PET-OMat-S (machine-learned potential) run on MnFePt in Cm, no. 8 (remark: doubtful) finished: volume = 14.0 Å³/atom
WC run on NbWZrS6, two-dimensional crystal finished: density of states within about 0.2 eV of the Fermi level = 0.468 states/eV per atom
PBE run on rubidium nickel fluoride in Pm-3m, no. 221 finished: largest spin moment on one atom = 1.524 μB
SCAN run on Cd7SeSTe5 in Cm finished: calculated smallest direct gap = 0.750 eV
PBEsol run on Hf4CN3 in Cmmm, +1% biaxial strain in the (100) plane finished: calculated band gap = 0.00 eV
HSE06@PBE run on ilmenite-type LN finished: calculated band gap = 5.84 eV; vs lab value: LiNbO3 (R3c): optical gap = 3.8 eV (optical absorption)
HSE06@PBE run on GaBNP in P-6m2 finished: calculated smallest direct gap = 1.336 eV
PBEsol run on Nb3Mo3Co7 in R3m, no. 160, +1% uniaxial strain along [0001] finished: density of states within about 0.4 eV of the Fermi level = 1.175 states/eV per atom
MACE-MPA-0 (machine-learned potential) run on NbSi3C2Ge2 in P3m1, no. 156 finished: volume = 14.5 Å³/atom
SevenNet-l3i5 (machine-learned potential) run on β′-AgZn in Pm-3m, no. 221 finished: volume = 16.3 Å³/atom; vs lab value: volume = 15.72 Å³/atom (diffraction)
LDA run on In2NSb in P3m1, no. 156 finished: volume = 22.9 Å³/atom
PW91 run on Ag3Cd in Pnnm, +1% biaxial strain in the (100) plane finished: density of states within about 0.2 eV of the Fermi level = 0.274 states/eV per atom
PBEsol run on Li4BaMgSi2 in Pmm2, no. 25, -2.4% biaxial strain in the (100) plane finished: lattice constant a = 4.527 Å, lattice constant b = 6.105 Å, lattice constant c = 5.701 Å, density = 2.588 g/cm³, mean distance to the nearest neighbour = 2.682 Å, shortest distance from Mg to its first shell of neighbours = 2.892 Å
LDA run on NbMoN2 in P-3m1, no. 164, at 15 GPa finished: lattice constant a = 2.841 Å, lattice constant c = 11.06 Å, density = 9.319 g/cm³, mean distance to the nearest neighbour = 2.134 Å, shortest distance from Mo to its first shell of neighbours = 2.127 Å, longest distance from Mo to its first shell of neighbours = 2.138 Å
GW (G0W0@LDA) run on rutile HfO2 in P42/mnm finished: calculated band gap = 5.80 eV; vs lab value: HfO2 (phase not stated): band gap = 5.8 eV (approximate)
PBEsol run on Al2NP in P3m1, no. 156, +1% biaxial strain in the (0001) plane finished: volume = 15.2 Å³/atom